r2SCAN run on scheelite-type CaMoO4 (space group I41/a), +2% biaxial strain in the (001) plane, other dimensions held (remark: without LO-TO splitting) finished: maximum zone-center phonon frequency (no LO-TO splitting) = 885 cm^-1; vs experiment: unstrained CaMoO4 (I41/a): highest zone-centre phonon = 877 cm⁻¹ (Raman spectroscopy)
r2SCAN run on B2 MnPd (space group Pm-3m), +2% biaxial strain in the (110) plane, other dimensions held (remark: not the ground state; doubtful) finished: mean Fermi velocity ⟨v_F⟩ = 5.413 10⁵ m/s
PBEsol run on tetragonal K2TlTaSe4 (space group No. 121) finished: atomic volume = 30.8 A^3/atom
B1WC run on InAl2P2Sb (space group Cm) finished: calculated bandgap = 1.79 eV
PBEsol run on rock-salt MgSe finished: orientationally averaged electronic relative permittivity ε_r,∞ = 6.634, directionally averaged long-wavelength refractive index = 2.576, birefringence n_∥ − n_⊥ relative to the optic axis = 0.000; vs experiment: electronic permittivity = 5.95 (rock-salt), refractive index = 2.44 (rock salt, at 589 nm)
GW (G0W0@r2SCAN) run on rock-salt CdS (space group No. 225), uniaxial strain ∥ [110]: +1% finished: calculated direct band gap = 2.661 eV; vs experiment: unstrained CdS (wurtzite, P63mc): band gap = 2.42 eV (at Γ)
PBEsol run on triclinic Ag4TeS7 (space group No. 1), +3.6% biaxial strain in (001), no Poisson relaxation finished: E_strain = 15.69 meV/atom, mean in-plane normal stress in the tension-positive convention = 2.581 GPa
MEAM (force field) run on FeCo3Mn4 (space group Im-3m) finished: K_0 = 175 GPa
SOGGA11 run on tetragonal Ga2AlNAs2 (space group No. 119), under 2.5 GPa pressure finished: wavenumber of the lowest-lying optical phonon at the Brillouin zone centre (negative if imaginary) = 44.49 cm^-1
r2SCAN+rVV10 run on 2H-NbS2 (space group P63/mmc), -2.4% biaxial strain in the (0001) plane finished: density of electronic states g(E) within roughly 0.2 eV on either side of the Fermi level = 0.809 states/eV per atom, E_strain = 18.41 meV/atom, mean in-plane normal stress in the tension-positive convention = -6.576 GPa
HSE06 run on tetragonal MoCo (space group No. 123), +1% (001) biaxial strain finished: wavenumber of the lowest-lying optical phonon at the Brillouin zone centre (negative if imaginary) = 171.0 cm^-1
PET-OMat-S (machine-learned potential) run on tetragonal Sc2TiRh3 (space group No. 123) finished: K_0 = 143 GPa